Relaxed structures from a DFT study of Ag on Mo's site in MoSe2 (P63/mmc)

They can include metastable forms and reference structures, such as a clean host or a free molecule. Learned potentials proposed many of the starting structures, and made any amorphous part.

A periodic cell (1 Ag, 37 Mo and 76 Se atoms, charge -2, atomic moments summing to 2.5 μB), relaxed in r2SCAN+rVV10:
114
Lattice="-11.5687 -8.5875 0 -13.2214 5.725 0 -6.6107 0 -13.0926" pbc="T T T"
Se -16.351 -7.721 -11.553
Se -24.774 -4.786 -11.482
Se -21.489 -4.769 -11.47
Se -18.192 -4.689 -11.469
Se -26.382 -1.945 -11.502
Se -23.125 -1.904 -11.478
Se -19.849 -1.871 -11.48
Se -16.546 -1.855 -11.497
Se -13.265 -1.928 -11.48
Se -9.985 -1.941 -11.493
Se -24.824 0.942 -11.478
Se -11.632 0.929 -11.494
Se -8.425 0.896 -11.523
Se -21.505 0.975 -11.482
Se -18.205 0.979 -11.479
Se -14.892 0.954 -11.486
Se -16.488 3.783 -11.494
Se -19.852 3.851 -11.454
Se -14.938 -4.792 -11.443
Ag -18.161 -7.087 -9.828
Mo -14.758 -6.743 -9.819
Mo -26.416 -3.84 -9.819
Mo -23.138 -3.815 -9.819
Mo -19.879 -3.759 -9.817
Mo -13.253 -3.829 -9.818
Mo -16.573 -3.71 -9.816
Mo -24.779 -0.966 -9.818
Mo -11.62 -0.975 -9.819
Mo -8.375 -0.996 -9.821
Mo -21.49 -0.919 -9.819
Mo -18.191 -0.922 -9.818
Mo -14.899 -0.938 -9.818
Mo -23.177 1.897 -9.819
Mo -19.857 1.928 -9.819
Mo -16.529 1.901 -9.819
Mo -13.248 1.893 -9.818
Mo -10.039 1.911 -9.819
Mo -18.098 4.715 -9.821
Se -21.49 -4.769 -8.166
Se -14.936 -4.793 -8.192
Se -11.602 -4.783 -8.159
Se -18.191 -4.68 -8.156
Se -23.125 -1.904 -8.16
Se -19.849 -1.87 -8.156
Se -13.265 -1.927 -8.157
Se -21.504 0.975 -8.156
Se -18.205 0.98 -8.159
Se -14.891 0.954 -8.151
Se -13.205 3.802 -8.156
Se -19.852 3.853 -8.187
Se -16.358 -7.717 -8.094
Se -26.382 -1.945 -8.135
Se -16.545 -1.854 -8.138
Se -9.983 -1.939 -8.147
Se -11.631 0.929 -8.144
Se -8.419 0.902 -8.122
Se -16.489 3.784 -8.144
Se -18.177 -6.678 -4.943
Se -14.87 -6.678 -4.933
Se -11.567 -6.677 -4.926
Se -23.137 -3.814 -4.932
Se -19.832 -3.816 -4.941
Se -16.525 -3.816 -4.941
Se -13.221 -3.817 -4.931
Se -9.919 -3.817 -4.929
Se -21.487 -0.955 -4.933
Se -18.179 -0.953 -4.936
Se -14.871 -0.954 -4.931
Se -11.57 -0.956 -4.931
Se -8.264 -0.955 -4.937
Se -4.957 -0.955 -4.936
Se -19.833 1.91 -4.935
Se -16.526 1.909 -4.932
Se -13.222 1.91 -4.931
Se -9.917 1.91 -4.937
Se -14.873 4.773 -4.93
Mo -13.221 -7.632 -3.267
Mo -21.484 -4.769 -3.273
Mo -18.177 -4.768 -3.281
Mo -14.873 -4.768 -3.272
Mo -11.569 -4.768 -3.265
Mo -8.263 -4.771 -3.274
Mo -23.135 -1.908 -3.267
Mo -19.831 -1.908 -3.275
Mo -16.526 -1.909 -3.276
Mo -13.22 -1.91 -3.269
Mo -9.915 -1.908 -3.271
Mo -6.61 -1.907 -3.273
Mo -18.18 0.956 -3.274
Mo -14.873 0.956 -3.271
Mo -11.568 0.955 -3.273
Mo -8.262 0.954 -3.279
Mo -4.956 0.954 -3.278
Mo -16.526 3.818 -3.272
Mo -13.22 3.818 -3.272
Se -14.877 -6.677 -1.612
Se -11.567 -6.678 -1.603
Se -23.135 -3.818 -1.608
Se -19.829 -3.817 -1.616
Se -16.528 -3.816 -1.614
Se -13.221 -3.817 -1.603
Se -9.915 -3.816 -1.605
Se -6.612 -3.816 -1.613
Se -21.481 -0.953 -1.61
Se -18.178 -0.954 -1.616
Se -14.875 -0.955 -1.612
Se -11.567 -0.953 -1.61
Se -8.262 -0.952 -1.615
Se -4.958 -0.952 -1.613
Se -16.527 1.909 -1.613
Se -13.22 1.91 -1.61
Se -9.913 1.908 -1.616
Se -6.61 1.911 -1.62
Se -14.874 4.771 -1.608

A periodic cell (1 Ag, 37 Mo and 76 Se atoms, atomic moments summing to 0.7 μB), relaxed in r2SCAN+rVV10 with forces of up to 0.14 eV/Å left:
114
Lattice="-11.5687 -8.5875 0 -13.2214 5.725 0 -6.6107 0 -13.0926" pbc="T T T"
Se -16.332 -7.724 -11.559
Se -24.777 -4.779 -11.483
Se -21.49 -4.765 -11.467
Se -14.893 -4.779 -11.468
Se -18.199 -4.721 -11.481
Se -26.382 -1.932 -11.492
Se -23.125 -1.9 -11.481
Se -19.843 -1.882 -11.481
Se -16.539 -1.894 -11.483
Se -13.25 -1.92 -11.484
Se -9.973 -1.944 -11.492
Se -24.804 0.948 -11.479
Se -14.889 0.945 -11.488
Se -11.633 0.933 -11.497
Se -8.435 0.893 -11.53
Se -21.489 0.97 -11.484
Se -18.2 0.965 -11.481
Se -16.487 3.774 -11.491
Se -19.845 3.855 -11.457
Ag -18.16 -7.101 -9.835
Mo -14.776 -6.698 -9.823
Mo -26.421 -3.837 -9.82
Mo -23.14 -3.807 -9.817
Mo -19.851 -3.77 -9.813
Mo -16.541 -3.776 -9.813
Mo -13.236 -3.821 -9.819
Mo -24.771 -0.959 -9.818
Mo -11.606 -0.969 -9.82
Mo -8.372 -0.964 -9.825
Mo -21.489 -0.927 -9.818
Mo -18.19 -0.942 -9.817
Mo -14.888 -0.947 -9.819
Mo -23.154 1.897 -9.819
Mo -19.847 1.924 -9.82
Mo -16.53 1.889 -9.82
Mo -13.249 1.901 -9.82
Mo -10.035 1.91 -9.816
Mo -18.091 4.752 -9.823
Se -21.493 -4.765 -8.164
Se -14.891 -4.783 -8.169
Se -11.582 -4.776 -8.158
Se -23.125 -1.899 -8.154
Se -19.843 -1.878 -8.152
Se -16.536 -1.889 -8.151
Se -13.249 -1.92 -8.155
Se -14.889 0.945 -8.152
Se -21.488 0.972 -8.153
Se -18.199 0.968 -8.158
Se -16.489 3.776 -8.151
Se -13.211 3.808 -8.155
Se -19.845 3.858 -8.19
Se -16.35 -7.717 -8.1
Se -18.195 -4.707 -8.138
Se -26.387 -1.932 -8.148
Se -9.969 -1.938 -8.149
Se -11.636 0.932 -8.142
Se -8.43 0.901 -8.117
Se -18.177 -6.679 -4.939
Se -14.869 -6.677 -4.93
Se -11.568 -6.678 -4.926
Se -23.138 -3.815 -4.93
Se -19.833 -3.817 -4.937
Se -16.525 -3.816 -4.937
Se -13.22 -3.817 -4.93
Se -9.918 -3.817 -4.931
Se -21.486 -0.955 -4.932
Se -18.178 -0.954 -4.935
Se -14.872 -0.955 -4.931
Se -11.57 -0.955 -4.931
Se -8.265 -0.955 -4.936
Se -4.955 -0.956 -4.934
Se -19.831 1.91 -4.935
Se -16.525 1.908 -4.931
Se -13.222 1.91 -4.929
Se -9.917 1.909 -4.933
Se -14.873 4.772 -4.928
Mo -13.22 -7.633 -3.268
Mo -21.484 -4.769 -3.273
Mo -18.177 -4.77 -3.279
Mo -14.873 -4.768 -3.272
Mo -11.568 -4.77 -3.267
Mo -8.262 -4.769 -3.276
Mo -23.135 -1.908 -3.268
Mo -19.83 -1.908 -3.276
Mo -16.526 -1.909 -3.274
Mo -13.22 -1.909 -3.271
Mo -9.915 -1.908 -3.273
Mo -6.61 -1.907 -3.275
Mo -18.179 0.955 -3.275
Mo -14.873 0.954 -3.271
Mo -11.568 0.955 -3.272
Mo -8.262 0.954 -3.278
Mo -4.957 0.954 -3.277
Mo -16.526 3.817 -3.272
Mo -13.22 3.818 -3.27
Se -14.877 -6.677 -1.614
Se -11.566 -6.678 -1.606
Se -23.135 -3.818 -1.611
Se -19.829 -3.817 -1.617
Se -16.528 -3.817 -1.615
Se -13.221 -3.817 -1.608
Se -9.914 -3.816 -1.61
Se -6.612 -3.816 -1.616
Se -21.48 -0.951 -1.615
Se -18.178 -0.954 -1.616
Se -14.874 -0.955 -1.613
Se -11.567 -0.954 -1.612
Se -8.262 -0.953 -1.616
Se -4.959 -0.953 -1.616
Se -16.527 1.908 -1.614
Se -13.22 1.909 -1.611
Se -9.914 1.908 -1.616
Se -6.611 1.909 -1.62
Se -14.875 4.771 -1.609

The host's own cell (MoSe2), relaxed in HSE06 with the lattice held:
{"group": "P6_3/mmc", "cell": {"a": 3.305, "c": 13.093}, "sites": [["Mo", "2c", "1/3", "2/3", 0.25], ["Se", "4f", "1/3", "2/3", 0.6249]]}

A periodic cell (1 Ag, 17 Mo and 36 Se atoms, charge +1), relaxed in HSE06:
54
Lattice="9.916 0 0 4.958 8.5875 0 0 0 13.0926" pbc="T T T"
Se 1.722 0.818 1.61
Se 4.968 0.953 1.618
Se 9.898 4.097 1.569
Se 4.962 6.587 1.62
Se 8.277 6.727 1.563
Se 11.556 6.738 1.595
Se 8.319 0.886 1.665
Se 3.242 3.772 1.66
Se 6.645 3.785 1.658
Mo 3.297 1.803 3.265
Mo 6.604 1.854 3.277
Ag 9.679 2.204 3.292
Mo 4.948 4.707 3.272
Mo 8.253 4.927 3.277
Mo 11.541 4.878 3.272
Mo 6.617 7.482 3.267
Mo 13.24 7.519 3.272
Mo 9.91 7.661 3.272
Se 1.71 0.822 4.919
Se 8.305 0.878 4.896
Se 4.956 0.952 4.927
Se 3.24 3.767 4.879
Se 6.641 3.79 4.894
Se 4.964 6.589 4.918
Se 9.899 4.105 4.984
Se 8.271 6.735 4.979
Se 11.558 6.738 4.952
Se 3.308 1.901 8.185
Se 6.617 1.9 8.184
Se 9.923 1.906 8.185
Se 4.961 4.76 8.186
Se 8.264 4.768 8.189
Se 11.575 4.768 8.187
Se 6.613 7.627 8.188
Se 9.921 7.632 8.188
Se 13.229 7.63 8.187
Mo 1.661 0.953 9.822
Mo 4.966 0.955 9.82
Mo 8.276 0.955 9.821
Mo 3.313 3.812 9.822
Mo 6.618 3.811 9.82
Mo 9.924 3.818 9.82
Mo 4.967 6.673 9.821
Mo 8.27 6.68 9.821
Mo 11.579 6.68 9.821
Se 3.31 1.901 11.459
Se 6.618 1.901 11.457
Se 9.922 1.907 11.457
Se 4.963 4.759 11.456
Se 8.264 4.767 11.452
Se 11.575 4.768 11.454
Se 6.613 7.626 11.455
Se 9.922 7.631 11.454
Se 13.229 7.629 11.455

A periodic cell (1 Ag, 17 Mo and 36 Se atoms, net moment 1 μB), relaxed in HSE06 with forces of up to 0.19 eV/Å left:
54
Lattice="9.916 0 0 4.958 8.5875 0 0 0 13.0926" pbc="T T T"
Se 1.822 0.849 1.596
Se 4.968 0.909 1.575
Se 8.154 0.94 1.636
Se 9.895 3.952 1.617
Se 4.956 6.693 1.649
Se 8.301 6.683 1.581
Se 11.536 6.684 1.594
Se 3.268 3.811 1.665
Se 6.611 3.828 1.656
Ag 9.936 1.522 3.263
Mo 3.403 1.859 3.272
Mo 6.514 1.896 3.276
Mo 4.945 4.775 3.275
Mo 8.239 4.876 3.28
Mo 11.535 4.852 3.279
Mo 6.705 7.549 3.272
Mo 9.915 7.62 3.275
Mo 13.14 7.58 3.271
Se 1.81 0.857 4.936
Se 8.161 0.946 4.907
Se 3.27 3.808 4.885
Se 6.609 3.827 4.898
Se 9.895 3.965 4.949
Se 4.956 6.696 4.896
Se 4.965 0.908 4.972
Se 8.299 6.689 4.969
Se 11.541 6.691 4.955
Se 3.306 1.911 8.186
Se 6.611 1.911 8.186
Se 9.917 1.911 8.183
Se 4.956 4.774 8.182
Se 8.261 4.771 8.184
Se 11.568 4.771 8.182
Se 6.609 7.633 8.186
Se 9.916 7.634 8.187
Se 13.222 7.636 8.184
Mo 1.656 0.959 9.82
Mo 4.962 0.96 9.82
Mo 8.269 0.961 9.82
Mo 3.309 3.823 9.82
Mo 6.612 3.824 9.82
Mo 9.92 3.823 9.82
Mo 4.961 6.683 9.82
Mo 8.267 6.681 9.82
Mo 11.574 6.682 9.82
Se 3.306 1.911 11.455
Se 6.612 1.911 11.455
Se 9.917 1.911 11.458
Se 4.956 4.773 11.458
Se 8.262 4.771 11.456
Se 11.568 4.771 11.457
Se 6.61 7.633 11.454
Se 9.917 7.633 11.453
Se 13.221 7.635 11.456

A periodic cell (1 Ag, 17 Mo and 36 Se atoms, charge -1, net moment 4 μB), relaxed in HSE06 with forces of up to 0.16 eV/Å left:
54
Lattice="9.916 0 0 4.958 8.5875 0 0 0 13.0926" pbc="T T T"
Se 1.811 0.878 1.559
Se 4.961 0.931 1.607
Se 8.126 0.918 1.567
Se 9.899 3.93 1.607
Se 8.283 6.691 1.61
Se 11.558 6.693 1.62
Se 3.278 3.813 1.662
Se 6.621 3.829 1.659
Se 4.957 6.699 1.656
Ag 9.919 1.599 3.262
Mo 3.366 1.87 3.275
Mo 6.538 1.89 3.273
Mo 4.947 4.779 3.275
Mo 8.267 4.848 3.278
Mo 11.548 4.835 3.278
Mo 6.676 7.604 3.273
Mo 9.917 7.634 3.275
Mo 13.168 7.622 3.273
Se 4.965 0.931 4.942
Se 3.281 3.813 4.891
Se 6.62 3.826 4.891
Se 4.957 6.701 4.891
Se 8.281 6.695 4.941
Se 11.56 6.696 4.93
Se 1.806 0.881 4.986
Se 8.135 0.923 4.972
Se 9.899 3.938 4.952
Se 3.307 1.915 8.184
Se 6.611 1.916 8.184
Se 9.917 1.916 8.183
Se 4.958 4.778 8.182
Se 8.264 4.777 8.18
Se 11.567 4.777 8.179
Se 6.61 7.639 8.184
Se 9.916 7.64 8.185
Se 13.222 7.641 8.182
Mo 1.658 0.963 9.82
Mo 4.962 0.965 9.82
Mo 8.268 0.964 9.82
Mo 3.308 3.828 9.819
Mo 6.615 3.828 9.819
Mo 9.92 3.829 9.819
Mo 4.961 6.689 9.82
Mo 8.266 6.686 9.82
Mo 11.574 6.687 9.819
Se 3.306 1.915 11.457
Se 6.612 1.915 11.456
Se 9.917 1.916 11.457
Se 4.958 4.777 11.457
Se 8.264 4.776 11.459
Se 11.568 4.777 11.458
Se 6.611 7.638 11.456
Se 9.917 7.637 11.455
Se 13.221 7.639 11.456

A periodic cell (1 Ag, 17 Mo and 36 Se atoms, charge -2, net moment 3 μB), relaxed in HSE06:
54
Lattice="9.916 0 0 4.958 8.5875 0 0 0 13.0926" pbc="T T T"
Se 1.846 0.882 1.564
Se 4.98 0.916 1.56
Se 8.122 0.944 1.595
Se 9.898 3.911 1.619
Se 8.293 6.683 1.608
Se 11.56 6.7 1.609
Se 3.256 3.803 1.679
Se 6.6 3.836 1.654
Se 4.957 6.711 1.663
Ag 9.948 1.551 3.266
Mo 3.429 1.825 3.275
Mo 6.484 1.903 3.274
Mo 4.939 4.785 3.274
Mo 8.227 4.851 3.277
Mo 11.522 4.866 3.276
Mo 6.702 7.6 3.273
Mo 9.931 7.641 3.275
Mo 13.156 7.627 3.274
Se 8.129 0.948 4.947
Se 3.258 3.803 4.87
Se 6.598 3.835 4.896
Se 9.897 3.918 4.94
Se 4.956 6.712 4.885
Se 8.291 6.686 4.943
Se 11.561 6.7 4.941
Se 1.84 0.886 4.979
Se 4.981 0.916 4.989
Se 3.307 1.916 8.182
Se 6.611 1.917 8.183
Se 9.917 1.917 8.181
Se 4.956 4.78 8.18
Se 8.265 4.776 8.177
Se 11.566 4.777 8.176
Se 6.61 7.639 8.181
Se 9.916 7.641 8.184
Se 13.221 7.643 8.179
Mo 1.659 0.963 9.82
Mo 4.962 0.966 9.822
Mo 8.267 0.965 9.82
Mo 3.306 3.828 9.82
Mo 6.614 3.83 9.82
Mo 9.919 3.831 9.82
Mo 4.96 6.691 9.82
Mo 8.264 6.685 9.819
Mo 11.574 6.687 9.819
Se 3.305 1.916 11.459
Se 6.613 1.917 11.459
Se 9.918 1.917 11.459
Se 4.956 4.779 11.459
Se 8.264 4.776 11.462
Se 11.567 4.777 11.462
Se 6.611 7.639 11.458
Se 9.917 7.636 11.455
Se 13.22 7.641 11.458

A periodic cell (1 Ag, 17 Mo and 36 Se atoms, charge -3, net moment 2 μB), relaxed in HSE06 with forces of up to 0.16 eV/Å left:
54
Lattice="9.916 0 0 4.958 8.5875 0 0 0 13.0926" pbc="T T T"
Se 1.779 0.894 1.599
Se 4.966 0.931 1.581
Se 8.13 0.874 1.564
Se 9.922 3.939 1.597
Se 8.298 6.691 1.592
Se 11.542 6.692 1.575
Se 3.291 3.814 1.661
Se 6.619 3.824 1.65
Se 4.973 6.718 1.671
Ag 9.778 1.803 3.274
Mo 3.407 1.877 3.273
Mo 6.516 1.887 3.267
Mo 4.955 4.783 3.27
Mo 8.249 4.864 3.265
Mo 11.58 4.884 3.271
Mo 6.727 7.601 3.273
Mo 9.924 7.626 3.27
Mo 13.121 7.582 3.269
Se 3.291 3.817 4.882
Se 6.623 3.823 4.883
Se 9.926 3.936 4.942
Se 4.971 6.718 4.872
Se 8.301 6.682 4.947
Se 1.786 0.889 4.952
Se 4.97 0.929 4.959
Se 8.135 0.877 4.965
Se 11.543 6.693 4.964
Se 3.309 1.91 8.173
Se 6.613 1.911 8.175
Se 9.921 1.913 8.175
Se 4.961 4.775 8.173
Se 8.267 4.773 8.171
Se 11.57 4.772 8.169
Se 6.613 7.636 8.172
Se 9.918 7.638 8.177
Se 13.225 7.638 8.173
Mo 1.664 0.958 9.815
Mo 4.965 0.962 9.818
Mo 8.269 0.961 9.816
Mo 3.309 3.822 9.816
Mo 6.618 3.822 9.816
Mo 9.923 3.828 9.816
Mo 4.966 6.685 9.816
Mo 8.265 6.682 9.815
Mo 11.577 6.681 9.814
Se 3.307 1.909 11.461
Se 6.616 1.91 11.46
Se 9.921 1.912 11.455
Se 4.961 4.773 11.458
Se 8.266 4.772 11.46
Se 11.571 4.773 11.46
Se 6.615 7.638 11.459
Se 9.919 7.632 11.455
Se 13.224 7.637 11.456

A periodic cell (1 Ag, 17 Mo and 36 Se atoms, charge -4, net moment 1 μB), relaxed in HSE06 with forces of up to 0.11 eV/Å left:
54
Lattice="9.916 0 0 4.958 8.5875 0 0 0 13.0926" pbc="T T T"
Se 1.798 0.817 1.524
Se 9.88 4.031 1.513
Se 4.96 0.935 1.589
Se 8.283 6.702 1.587
Se 11.56 6.707 1.602
Se 8.264 0.955 1.676
Se 3.274 3.796 1.676
Se 6.629 3.799 1.663
Se 4.952 6.692 1.668
Mo 3.368 1.831 3.274
Mo 6.518 1.85 3.271
Ag 10.308 2.141 3.262
Mo 4.953 4.762 3.274
Mo 8.253 4.895 3.269
Mo 11.534 4.859 3.268
Mo 6.697 7.553 3.277
Mo 9.911 7.641 3.274
Mo 13.143 7.581 3.283
Se 8.253 0.947 4.889
Se 3.271 3.798 4.867
Se 6.633 3.799 4.875
Se 4.955 6.685 4.892
Se 11.552 6.693 4.947
Se 1.796 0.822 5.022
Se 4.963 0.934 4.957
Se 9.875 4.016 5.02
Se 8.287 6.694 4.96
Se 3.312 1.906 8.171
Se 6.622 1.909 8.172
Se 9.924 1.914 8.178
Se 4.962 4.775 8.177
Se 8.269 4.775 8.172
Se 11.573 4.776 8.171
Se 6.614 7.636 8.17
Se 9.917 7.641 8.179
Se 13.231 7.648 8.165
Mo 1.669 0.953 9.818
Mo 4.969 0.966 9.822
Mo 8.272 0.958 9.818
Mo 3.31 3.818 9.818
Mo 6.621 3.821 9.817
Mo 9.923 3.836 9.819
Mo 4.966 6.688 9.819
Mo 8.262 6.68 9.818
Mo 11.586 6.687 9.814
Se 3.31 1.907 11.467
Se 6.627 1.908 11.47
Se 9.923 1.914 11.459
Se 4.963 4.772 11.46
Se 8.266 4.774 11.464
Se 11.574 4.779 11.463
Se 6.617 7.637 11.466
Se 9.923 7.631 11.457
Se 13.228 7.643 11.464

A periodic cell (1 Ag, 17 Mo and 36 Se atoms, charge -5), relaxed in HSE06:
54
Lattice="9.916 0 0 4.958 8.5875 0 0 0 13.0926" pbc="T T T"
Se 1.789 0.808 1.533
Se 9.868 4.031 1.522
Se 4.973 0.941 1.592
Se 8.283 6.703 1.608
Se 11.575 6.718 1.603
Se 8.255 0.953 1.659
Se 3.265 3.79 1.671
Se 6.615 3.813 1.655
Se 4.958 6.679 1.668
Mo 3.369 1.831 3.275
Mo 6.527 1.884 3.269
Ag 10.312 2.139 3.262
Mo 4.942 4.756 3.274
Mo 8.245 4.881 3.267
Mo 11.533 4.865 3.268
Mo 6.683 7.557 3.28
Mo 9.922 7.642 3.274
Mo 13.174 7.57 3.286
Se 8.249 0.94 4.904
Se 3.26 3.795 4.873
Se 6.623 3.812 4.878
Se 4.96 6.668 4.9
Se 8.288 6.694 4.94
Se 11.566 6.7 4.948
Se 1.795 0.812 5.017
Se 4.98 0.941 4.954
Se 9.861 4.011 5.005
Se 3.311 1.908 8.167
Se 6.625 1.905 8.166
Se 9.924 1.916 8.178
Se 4.964 4.777 8.172
Se 8.267 4.775 8.169
Se 11.574 4.774 8.169
Se 6.614 7.633 8.165
Se 9.921 7.641 8.178
Se 13.228 7.648 8.157
Mo 1.673 0.948 9.816
Mo 4.968 0.972 9.821
Mo 8.268 0.955 9.817
Mo 3.31 3.818 9.818
Mo 6.621 3.816 9.817
Mo 9.922 3.842 9.821
Mo 4.962 6.692 9.819
Mo 8.261 6.679 9.818
Mo 11.588 6.682 9.815
Se 3.309 1.907 11.47
Se 6.628 1.906 11.478
Se 9.924 1.914 11.457
Se 4.966 4.775 11.463
Se 8.262 4.775 11.468
Se 11.576 4.777 11.467
Se 6.617 7.637 11.469
Se 9.925 7.635 11.458
Se 13.226 7.647 11.47

A periodic cell (1 Ag, 17 Mo and 36 Se atoms, charge -3), relaxed in HSE06:
54
Lattice="9.916 0 0 4.958 8.5875 0 0 0 13.0926" pbc="T T T"
Se 8.048 0.818 1.486
Se 1.782 0.91 1.566
Se 4.952 0.952 1.629
Se 3.346 3.843 1.638
Se 8.299 6.687 1.592
Se 11.545 6.656 1.613
Se 6.668 3.809 1.67
Se 9.94 3.883 1.658
Se 4.979 6.73 1.66
Ag 9.645 1.762 3.274
Mo 3.368 1.946 3.256
Mo 6.555 1.875 3.289
Mo 4.994 4.793 3.271
Mo 11.63 4.824 3.279
Mo 8.298 4.873 3.284
Mo 6.723 7.612 3.259
Mo 9.905 7.616 3.27
Mo 13.144 7.599 3.259
Se 1.708 0.942 4.878
Se 4.922 0.95 4.913
Se 3.345 3.841 4.899
Se 6.659 3.818 4.889
Se 4.978 6.738 4.869
Se 8.29 6.705 4.95
Se 11.557 6.672 4.926
Se 9.947 3.951 4.968
Se 8.028 0.822 5.08
Se 3.31 1.912 8.173
Se 6.615 1.907 8.17
Se 9.923 1.911 8.176
Se 4.966 4.777 8.177
Se 8.272 4.774 8.17
Se 11.574 4.772 8.166
Se 6.615 7.642 8.171
Se 9.922 7.64 8.176
Se 13.223 7.638 8.167
Mo 1.665 0.958 9.816
Mo 4.967 0.965 9.817
Mo 8.265 0.957 9.814
Mo 3.312 3.822 9.815
Mo 6.623 3.818 9.815
Mo 9.927 3.828 9.813
Mo 4.967 6.691 9.815
Mo 8.268 6.685 9.814
Mo 11.581 6.682 9.812
Se 3.308 1.911 11.463
Se 6.617 1.906 11.462
Se 9.921 1.913 11.452
Se 4.968 4.774 11.453
Se 8.272 4.772 11.456
Se 11.574 4.773 11.456
Se 6.618 7.64 11.461
Se 9.924 7.635 11.452
Se 13.223 7.638 11.458

A periodic cell (1 Ag, 17 Mo and 36 Se atoms, charge -3), relaxed in HSE06 with forces of up to 0.15 eV/Å left:
54
Lattice="9.916 0 0 4.958 8.5875 0 0 0 13.0926" pbc="T T T"
Se 8.08 0.836 1.505
Se 1.79 0.897 1.557
Se 4.956 0.941 1.602
Se 3.318 3.828 1.649
Se 9.936 3.938 1.607
Se 8.293 6.689 1.598
Se 11.546 6.673 1.604
Se 6.66 3.806 1.67
Se 4.966 6.715 1.66
Mo 6.552 1.847 3.277
Ag 9.704 1.808 3.277
Mo 3.392 1.899 3.259
Mo 4.978 4.78 3.27
Mo 8.298 4.865 3.282
Mo 11.605 4.853 3.277
Mo 6.703 7.615 3.256
Mo 9.908 7.629 3.27
Mo 13.134 7.607 3.267
Se 1.752 0.919 4.923
Se 4.937 0.941 4.934
Se 3.32 3.822 4.889
Se 6.651 3.808 4.881
Se 4.972 6.723 4.871
Se 8.283 6.706 4.941
Se 11.551 6.683 4.94
Se 8.064 0.844 5.048
Se 9.937 3.977 4.984
Se 3.309 1.911 8.173
Se 6.615 1.907 8.171
Se 9.922 1.911 8.178
Se 4.965 4.776 8.177
Se 8.27 4.774 8.17
Se 11.573 4.773 8.168
Se 6.614 7.639 8.171
Se 9.919 7.639 8.177
Se 13.223 7.639 8.167
Mo 1.666 0.956 9.817
Mo 4.965 0.965 9.818
Mo 8.265 0.956 9.815
Mo 3.31 3.82 9.816
Mo 6.622 3.818 9.815
Mo 9.924 3.83 9.814
Mo 4.965 6.689 9.816
Mo 8.265 6.682 9.816
Mo 11.581 6.681 9.813
Se 3.309 1.91 11.464
Se 6.616 1.906 11.464
Se 9.921 1.912 11.453
Se 4.967 4.773 11.454
Se 8.27 4.771 11.459
Se 11.573 4.773 11.458
Se 6.616 7.638 11.462
Se 9.922 7.633 11.454
Se 13.223 7.637 11.459

A periodic cell (1 Ag, 17 Mo and 36 Se atoms, charge -1), relaxed in HSE06:
54
Lattice="9.916 0 0 4.958 8.5875 0 0 0 13.0926" pbc="T T T"
Se 1.822 0.9 1.629
Se 4.957 0.919 1.578
Se 8.098 0.926 1.629
Se 6.6 3.86 1.639
Se 9.886 3.858 1.649
Se 11.528 6.646 1.604
Se 8.311 6.67 1.593
Se 3.316 3.848 1.65
Se 4.966 6.746 1.659
Ag 9.893 1.456 3.27
Mo 3.415 1.941 3.277
Mo 6.481 1.962 3.275
Mo 4.962 4.821 3.275
Mo 8.23 4.843 3.273
Mo 11.587 4.804 3.28
Mo 6.747 7.592 3.272
Mo 9.917 7.611 3.274
Mo 13.114 7.588 3.271
Se 1.816 0.905 4.916
Se 8.107 0.936 4.904
Se 3.319 3.849 4.905
Se 6.602 3.86 4.909
Se 9.888 3.865 4.911
Se 4.966 6.748 4.886
Se 11.533 6.654 4.945
Se 4.958 0.916 4.971
Se 8.309 6.67 4.955
Se 3.308 1.919 8.185
Se 6.611 1.92 8.185
Se 9.917 1.918 8.18
Se 4.958 4.784 8.181
Se 8.265 4.778 8.18
Se 11.567 4.777 8.178
Se 6.612 7.641 8.185
Se 9.918 7.643 8.185
Se 13.222 7.643 8.183
Mo 1.657 0.967 9.82
Mo 4.962 0.967 9.821
Mo 8.269 0.968 9.82
Mo 3.309 3.832 9.819
Mo 6.615 3.833 9.82
Mo 9.92 3.829 9.819
Mo 4.962 6.692 9.82
Mo 8.269 6.688 9.82
Mo 11.573 6.687 9.819
Se 3.306 1.919 11.456
Se 6.612 1.919 11.456
Se 9.918 1.918 11.459
Se 4.958 4.783 11.458
Se 8.265 4.777 11.46
Se 11.567 4.777 11.459
Se 6.613 7.641 11.455
Se 9.918 7.638 11.455
Se 13.221 7.642 11.457

A periodic cell (1 Ag, 17 Mo and 36 Se atoms, charge -1), relaxed in HSE06:
54
Lattice="9.916 0 0 4.958 8.5875 0 0 0 13.0926" pbc="T T T"
Se 1.812 0.884 1.596
Se 4.964 0.914 1.569
Se 8.146 0.939 1.633
Se 9.898 3.913 1.641
Se 8.298 6.694 1.591
Se 11.54 6.685 1.598
Se 3.28 3.824 1.663
Se 6.615 3.843 1.654
Se 4.954 6.707 1.659
Ag 9.927 1.472 3.267
Mo 3.408 1.885 3.272
Mo 6.492 1.917 3.276
Mo 4.949 4.789 3.274
Mo 8.246 4.868 3.277
Mo 11.541 4.851 3.277
Mo 6.716 7.573 3.274
Mo 9.922 7.627 3.274
Mo 13.136 7.593 3.272
Se 1.801 0.889 4.939
Se 8.15 0.943 4.911
Se 3.282 3.821 4.886
Se 6.614 3.843 4.898
Se 9.9 3.919 4.917
Se 4.954 6.708 4.888
Se 11.544 6.689 4.95
Se 4.958 0.913 4.979
Se 8.298 6.695 4.958
Se 3.306 1.919 8.185
Se 6.611 1.92 8.185
Se 9.917 1.918 8.182
Se 4.957 4.782 8.181
Se 8.264 4.778 8.18
Se 11.567 4.778 8.179
Se 6.61 7.64 8.184
Se 9.917 7.641 8.185
Se 13.221 7.642 8.183
Mo 1.656 0.966 9.82
Mo 4.962 0.966 9.821
Mo 8.268 0.967 9.82
Mo 3.308 3.831 9.82
Mo 6.614 3.832 9.82
Mo 9.919 3.83 9.82
Mo 4.961 6.691 9.82
Mo 8.267 6.688 9.82
Mo 11.573 6.688 9.82
Se 3.306 1.918 11.457
Se 6.612 1.919 11.456
Se 9.917 1.918 11.458
Se 4.957 4.781 11.459
Se 8.264 4.778 11.46
Se 11.568 4.777 11.46
Se 6.611 7.641 11.456
Se 9.918 7.639 11.455
Se 13.221 7.642 11.457
